Measurements on unstrained ZnTe (P63mc) find a volume of 27.59 Å³/atom (diffraction). According to PET-OMat-S+D3(BJ) (machine-learned potential), hexagonal zinc telluride [P63mc, no. 186] (-3% uniaxial strain along [0001]) has an atomic volume of 27.8 Å³ per atom. At the GGA-PBE level, Cd6Te5Se [P31m] (+2.4% biaxial strain in the (0001) plane) shows a (0001) out-of-plane strain of -1.750 %. At the GGA-PBEsol level, HgMgTe2 [R3m] shows a modulus of rigidity (Hill average) of 12.58 GPa, a VRH Young's modulus of 34.04 GPa, a C11 of 61.13 GPa, a C12 of 31.43 GPa and a C13 of 26.02 GPa. According to GGA-PBE, Ge3C [C2/m] has a theoretical density of 5.477 g/cm³, a mean NN distance of 1.947 angstrom, an a-axis length of 7.447 angstrom, a b of 7.445 angstrom, a lattice parameter c of 6.192 angstrom and a conventional unit cell angle β of 125.7 °. According to r²SCAN, Sn4Si3C [P3m1, no. 156] (remark: doubtful: it includes the strain energy of another functional's geometry) has an E_form of 0.46 eV/atom. At the DFT-LDA level, zirconium tungsten carbide (ZrWC) [P3m1, no. 156] shows a calculated electronic band gap of 0.00 eV. At the GGA-PBEsol level, gallium aluminum arsenide (Ga5AlAs6) [P3m1, no. 156] (-2.4% biaxial strain in the (0001) plane) shows an atomic volume of 21.9 Å³ per atom. According to r²SCAN, Au3Zn intermetallic [Pm-3m, no. 221] has a DOS within ~0.2 eV of EF of 0.301 states/eV per atom and a mean Fermi velocity ⟨vF⟩ of 10.47 10⁵ m/s. At the SevenNet-l3i5 (machine-learned potential) level, B2 NiMn [Pm-3m] shows a B0 of 168 GPa. Experiment gives YS (Fm-3m) a C44 of 30 GPa. According to GGA-PBE, B1 yttrium monosulphide has a C44 of 21.98 GPa. At the GGA-PBE level, hafnium niobium oxide (HfNbO4) [P-4m2, no. 115] (+2% biaxial strain in the (001) plane) shows an atomic volume of 11.3 Å³ per atom. According to PET-OMAD-S (machine-learned potential), cesium platinum germanide (Cs2PtGe2) [P-3m1, no. 164] has an atomic volume of 43.8 Å³ per atom. At the EAM (force field) level, Fe2PtPd intermetallic [Pmm2, no. 25] shows a modulus of rigidity (Hill average) of 40.40 GPa, a VRH Young's modulus of 112.6 GPa, a Poisson's ratio (Voigt–Reuss–Hill average) of 0.393, a longitudinal sound speed in the polycrystalline material of 4.152 km s⁻¹, a speed of sound (shear waves, polycrystal) of 1.743 km s⁻¹ and a Debye temperature from elastic wave velocities of 250.2 K. At the PBE+D3(BJ) level, W3MoSe4Te4 [Pmm2, no. 25] (-3% uniaxial strain along [001]) shows a longest W–neighbour distance in the first coordination sphere of 2.709 angstrom and an average strain perpendicular to the loading direction of 0.623 %. At the r²SCAN level, sodium antimony hexafluoride (NaSbF6) [Fm-3m, no. 225] shows an average electron effective mass of 0.94 m₀. According to GGA-PBE, Cr2HfCN2 [P3m1, no. 156] has a theoretical density of 8.984 g/cm³, a mean NN distance of 2.101 angstrom, an a-axis length of 3.086 angstrom, a lattice parameter c of 14.46 angstrom and a mean distance between the chromium site and the 6 closest atoms of 2.119 angstrom. At the GGA-PBE level, In3GaSb4 [P-43m] shows a theoretical density of 5.372 g/cm³, a mean NN distance of 2.779 angstrom, an a-axis length of 6.531 angstrom and a mean distance between the antimony site and the 4 closest atoms of 2.829 angstrom. At the GGA-PBE level, Na2PrTe2F [Cmmm, no. 65] shows an atomic volume of 31.8 Å³ per atom. At the r²SCAN level, hafnium tungsten titanium oxide (HfWTi2O8) [Cm, no. 8] shows a shortest O–neighbor distance in the first coordination shell of 1.753 angstrom and a longest O–neighbour distance in the first coordination sphere of 2.322 angstrom. At the GFN1-xTB (tight binding) level, tungsten molybdenum selenide (WMoSe4) [P-3m1, no. 164] (-1.5% biaxial strain in the (0001) plane) (remark: doubtful: it relaxed to a cell whose proportions differ from the given one's by over 8%) shows an atomic volume of 18.8 Å³ per atom. At the GGA-PBEsol level, zirconium titanium vanadium silicide (ZrTi2VSi4) [Pmmm, no. 47] shows an E_form of -0.53 eV/atom. According to SevenNet-l3i5 (machine-learned potential), zirconium titanium silicide (ZrTi3Si4) [P21/m, no. 11] has an E_form of -0.80 eV/atom. At the HSEsol level, Li2SnO3 [C2/c] shows a calculated electronic band gap of 4.03 eV. At the rVV10 level, zirconium trisulphide (ZrS3) [P21/m, no. 11] (-1% biaxial strain in the (001) plane) shows a lowest optical phonon frequency at Γ (imaginary shown as negative) of 75.85 cm-1.